formula & space group & case & theory & remark & result & observed \\
\hline
HfZrN$_{2}$Br$_{2}$ & - & 2D slab, in-plane uniaxial ε = +1.5%, ⊥ shortest lattice translation & LDA & - & electron affinity 4.7 eV & - \\
MnFe$_{2}$ & Fmmm, orthorhombic & (001) in-plane biaxial strain of -1.5% & PBEsol & - & longest distance from Mn to its first shell of neighbours 2.417 Å; strain normal to the (001) plane 1.039 % & - \\
Si3Ge2Sn & P3m1 & - & GFN1-xTB (tight binding) & - & shear modulus (Hill average) 29.99 GPa; Young's modulus (Hill average) 78.91 GPa; elastic constant C11 115.0 GPa; elastic constant C12 50.15 GPa; elastic constant C13 45.06 GPa; elastic constant C33 131.4 GPa & - \\
ordered GeS$_{0.5}$Se$_{0.5}$ & R-3m, rhombohedral & external pressure of 0.5 GPa & PET-OMat-S (machine-learned potential) & without LO-TO splitting & highest zone-center phonon 180 cm⁻¹ & - \\
CSi$_{3}$ & P3m1, trigonal & (0001) in-plane biaxial strain of -0.5% & GFN1-xTB (tight binding) & - & density of states within about 0.2 eV of the Fermi level 0.138 states/eV per atom; energy relative to the unstrained cell 0.656 meV/atom; mean in-plane stress, positive in tension -1.121 GPa & - \\
NbZr$_{3}$O$_{8}$ & Pmm2, orthorhombic & - & PBEsol & doubtful: it includes the strain energy of another functional's geometry & formation energy -3.2 eV per atom & - \\
AgBiO$_{2}$ & R-3m, rhombohedral & - & PBEsol & - & calculated smallest direct gap 2.001 eV & - \\
Tl$_{2}$As$_{2}$HfS$_{6}$ & P-3, trigonal & - & HSE06@PBE & - & calculated smallest direct gap 2.651 eV & - \\
GeC & Pm, monoclinic & -1% [100] uniaxial strain & PBE & - & volume 13 Å³ per atom & - \\
WSSe & - & 2D slab, uniaxially strained by +1.5% along a shortest lattice vector, transverse dimensions unchanged & GFN1-xTB (tight binding) & - & calculated smallest direct gap 1.983 eV & - \\
Sb$_{2}$AsPF & C2/m, monoclinic & (001) in-plane biaxial strain of +2% & PBE+D3(BJ) & - & lattice constant a 11.11 Å; lattice constant b 3.996 Å; lattice constant c 11.18 Å; density 5.500 g/cm³; mean distance to the nearest neighbour 2.378 Å; shortest distance from As to its first shell of neighbours 2.482 Å & - \\
V4In2BO & P-3m1 & - & PET-OMat-S (machine-learned potential) & doubtful: it relaxed to a cell whose proportions differ from the given one's by over 8% & bulk modulus 97 GPa & - \\
Co$_{2}$PtPd$_{3}$Ni$_{6}$ & Pmm2, orthorhombic & - & MACE-MPA-0 (machine-learned potential) & - & volume 13 Å³ per atom & - \\
Ruddlesden–Popper Sr$_{3}$Co$_{2}$O$_{5}$Cl$_{2}$ & - & +1.5% [110] uniaxial strain & LDA & doubtful & largest spin moment on one atom 1.461 μB & - \\
ZrCoAuIn & P4mm, tetragonal & - & PET-OMat-S (machine-learned potential) & - & formation energy -0.3 eV per atom & - \\
Fe$_{2}$CoPd & P4/mmm, tetragonal & - & revTPSS & - & magnetic moment 2.0 μB per atom & - \\
HfGeSi$_{2}$O$_{8}$ & I-4m2, tetragonal & - & PBE & - & electron effective mass 0.36 electron masses & - \\
Nb6C5N & C2/m & - & LDA & - & density of states within about 0.4 eV of the Fermi level 0.353 states/eV per atom & - \\
NiO & R-3m, rhombohedral & -2% [11-20] uniaxial strain & PBEsol & - & magnetic moment 0.0 μB per atom & - \\
TiNbC$_{2}$ & R-3m, rhombohedral & - & r²SCAN & doubtful: it includes the strain energy of another functional's geometry & formation energy -0.9 eV per atom & - \\
MgSn2O5 & Cmcm & - & PBEsol & - & electron effective mass 0.27 electron masses & - \\
tetra-auricupride (AuCu) & - & (001) in-plane biaxial strain of +1% & PBE & - & volume 15 Å³ per atom & unstrained AuCu (P4/mmm): volume = 14.39 Å³/atom (diffraction) \\
ordered Mg$_{0.5}$Hg$_{0.5}$F$_{2}$ & Cmmm, orthorhombic & (100) in-plane biaxial strain of +0.8% & HSE06@PBE & - & calculated smallest direct gap 4.368 eV & - \\
ErCoAgB$_{2}$ & I-4m2, tetragonal & - & PBEsol & - & volume 12 Å³ per atom & - \\
Ga$_{4}$GeS$_{8}$ & C2/m, monoclinic & - & PBE+D3(BJ) & - & hole mass (harmonic mean over directions) 1.159 m_e & - \\
YFe$_{2}$ & P6$_{3}$/mmc, hexagonal & (0001) in-plane biaxial strain of +1.5% & PBEsol & - & density of states within about 0.4 eV of the Fermi level 1.059 states/eV per atom; spin polarisation near the Fermi level -15.98 %; largest spin moment on one atom 1.774 μB; energy relative to the unstrained cell 3.865 meV/atom; mean in-plane stress, positive in tension 2.523 GPa & unstrained YFe2 (MgCu2 type, Fd-3m): ordered moment = 1.77 μB (for Fe) \\
Ti$_{2}$ZrC$_{3}$ & I4/mmm, tetragonal & lattice parameters set to Ti$_{2}$VC$_{3}$ values & PBEsol & - & resistivity times mean free path, ρλ (along c) 25.19 10⁻¹⁶ Ω m² & - \\
InGaPAs & R3m, rhombohedral & (0001) in-plane biaxial strain of +1.5% & GW (G0W0 from PBEsol) & doubtful: the gap is so narrow that the bands may be crossed or inverted & calculated smallest direct gap 0.083 eV & - \\
LaScAl$_{2}$O$_{6}$ & P-3m1, trigonal & - & PBEsol & - & calculated band gap 3.4 eV & - \\
VBC & P-6m2, hexagonal & - & PBE & - & density of states within about 0.2 eV of the Fermi level 0.625 states/eV per atom; mean Fermi velocity 4.497 10⁵ m/s & - \\
Zr$_{3}$Nb$_{3}$C$_{4}$ & P3m1, trigonal & - & r²SCAN & - & formation energy -0.7 eV per atom & - \\
wurtzite GaP & - & ε = +2.4% along [11-20], all other strain components zero & GW (G0W0 from LDA) & - & calculated smallest direct gap 1.816 eV & GaP (P63mc): band gap = 2.19 eV (nanostructure, film, 10 K, photoluminescence excitation) \\